DFT-r2SCAN predicts that NaCaBiMoO₆ in Pna2₁ has a cell volume per atom of 15.8 Å3/atom.

DFT-r2SCAN predicts that Ac$_2$O$_3$ in Pbcn, #60 has a cell volume per atom of 19.3 Å3/atom. In the lab, Ac2O3 (P-3m1) shows a volume of 18.16 Å³/atom (diffraction).

rev-vdW-DF2 gives BiSBr in P-3m1, #164 a cell volume per atom of 29.8 Å3/atom. In the lab, BiSBr (Pnma) shows a volume of 26.00 Å³/atom (diffraction).

DFT-r2SCAN predicts that Rb2NaTmF6 in I4/m has a cell volume per atom of 16.8 Å3/atom.

DFT-r2SCAN predicts that Tc3C2 in P-6m2 has a cell volume per atom of 10.7 Å3/atom.

DFT-r2SCAN gives GaPtSe in Pmn2$_1$, #31 a cell volume per atom of 19.2 Å3/atom.

DFT-r2SCAN gives GdSc14TiO24 in P1 a cell volume per atom of 12.0 Å3/atom.

DFT-r2SCAN predicts that Ag$_2$VO$_6$As in P-1, #2 has a cell volume per atom of 13.1 Å3/atom.

DFT-r2SCAN gives Sn3Ge3N8 in R-3m a cell volume per atom of 11.6 Å3/atom.

r²SCANh predicts that CrMnLiO$_4$ in P4$_1$22, #91 has a cell volume per atom of 9.7 Å3/atom.

r²SCAN+U predicts that NiMgO$_2$ in R-3m, #166 has a cell volume per atom of 9.2 Å3/atom.

DFT-r2SCAN predicts that WCrCo2B2 in Pmn21 has a cell volume per atom of 9.7 Å3/atom.

DFT-r2SCAN predicts that AlWO4 in I41md has a cell volume per atom of 10.0 Å3/atom. As measured, AlWO4 (C2/m) has a volume of 9.78 Å³/atom (diffraction).

DFT-r2SCAN predicts that Y9Co8Ga2Al5 in Pm has a cell volume per atom of 18.9 Å3/atom.

r²SCAN+rVV10 gives Pt3Rh6Se16 in P3m1 a cell volume per atom of 19.3 Å3/atom.

DFT-r2SCAN predicts that Hg$_2$Ca in P6/mmm, #191 has a cell volume per atom of 25.2 Å3/atom.

r²SCAN+rVV10 predicts that LaBa$_2$N$_2$ in R-3m, #166 has a cell volume per atom of 27.2 Å3/atom.

DFT-r2SCAN predicts that Pd$_4$Ni$_5$Zr$_3$ in Amm2, #38 has a cell volume per atom of 14.3 Å3/atom.

DFT-r2SCAN gives MgLaBaSbO$_6$ in Pc, #7 a cell volume per atom of 13.2 Å3/atom.

r²SCAN+rVV10 gives zinc-blende CdSe in F-43m a cell volume per atom of 28.4 Å3/atom. Experimentally, CdSe (P63mc) has a volume of 28.05 Å³/atom (diffraction).

DFT-r2SCAN gives In$_6$Ir$_3$Te in Fmm2, #42 a cell volume per atom of 21.0 Å3/atom.

DFT-r2SCAN predicts that ZrSi$_2$N$_4$ in R-3m, #166 has a cell volume per atom of 11.3 Å3/atom.

r²SCAN+rVV10 predicts that Be$_2$CdMg$_2$Te$_5$ in C2, #5 has a cell volume per atom of 28.7 Å3/atom.

DFT-r2SCAN gives BeGeAs$_2$ in Pca2$_1$, #29 a cell volume per atom of 19.8 Å3/atom.